rhombohedral lithium niobate (space group R3c) (+2.25% shear strain between [0001] and [11-20]) was studied in HSE06, where its theoretical smallest direct gap equals 5.057 eV, its energy relative to the unstrained cell equals 0.960 meV/atom and its shear stress equals 1.337 GPa. Experimentally, unstrained LiNbO3 (R3c) has a smallest direct gap of 4.12 eV (optical absorption). Sn2In3Ni4Sb (space group P3m1) (-3.6% biaxial strain in the (0001) plane, other dimensions held) was studied in r²SCAN-L, where its density of states within about 0.2 eV of the Fermi level equals 0.350 states/eV per atom.